compound & symmetry & system & observed & method & remark & result \\
\hline
TiN & P6$_{3}$/mmc, hexagonal & - & TiN (Fm-3m): volume = 9.51 Å³/atom (diffraction) & GGA-PBEsol & - & average volume per atom 9.6 Å³ per atom \\
Sb2GaAs3 & P3m1 & on the lattice of In2GaAs3 & - & GGA-PBEsol & - & electronic density of states near the Fermi level (within about 0.4 eV) 0.395 states/eV per atom \\
CsRbZrCl$_{6}$ & F$\bar{4}$3m, cubic & - & - & GGA-PBE & - & a-axis lattice constant 10.60 Å; ρ 2.910 g/cc; average nearest-neighbor distance 2.766 Å; shortest bond length from Cs to its first coordination sphere 3.753 Å; maximum first-shell Cs–neighbour separation r$_{max}$ 3.753 Å \\
half-Heusler HfNiPb & - & - & - & PET-OMat-S (machine-learned potential) & - & formation energy from the elements -0.31 eV per atom \\
monoclinic HfO2 & P21/c & +2.4% uniaxial strain along [010] & unstrained HfO2 (monoclinic, P21/c): band gap = 5.7 eV & GGA-PBEsol & - & theoretical E$_{g}$ 3.89 eV \\
Sr$_{2}$ZrTiO$_{6}$ & P4/mcc, tetragonal & - & - & PBE+D2 & doubtful: it includes the strain energy of another functional's geometry & energy per atom referenced to the I4/m atomic arrangement 13.01 meV per atom \\
Zn4InGaO7 & P63/mmc & - & - & PET-OMat-S (machine-learned potential) & - & average volume per atom 12.3 Å³ per atom \\
ordered Sc$_{0.5}$Ga$_{0.5}$N & Fd$\bar{3}$m, cubic & - & - & HSE & - & theoretical E$_{g}$ 2.55 eV \\
hexagonal ZnIn$_{2}$S$_{4}$ & P6$_{3}$mc, hexagonal & uniaxial strain ∥ [1$\bar{1}$00]: -3% & - & PET-OMat-S+D3(BJ) (machine-learned potential) & without LO-TO splitting & ω$_{max}$(Γ) 370 cm^-1 \\
Ba2FeSnO6 & Cmmm & - & - & GGA-PBEsol & - & electronic density of states near the Fermi level (within about 0.4 eV) 0.118 states/eV per atom; largest local spin magnetic moment μ$_{spin}$ 3.214 Bohr magnetons; energy per atom referenced to the P4/mmm structure -0.72 meV per atom \\
Sn & P63/mmc & - & Sn (β, white, I41/amd): density = 7.298 g/cm³ (298 K) & r²SCAN & - & a-axis lattice constant 4.635 Å; unit cell dimension c 15.20 Å; ρ 5.578 g/cc; average nearest-neighbor distance 2.838 Å \\
Ge$_{6}$SSe$_{3}$Te$_{2}$ & Pm, monoclinic & - & - & PET-OMAD-S (machine-learned potential) & - & softest optical mode frequency at q = 0 (negative if unstable) 50.55 cm^-1 \\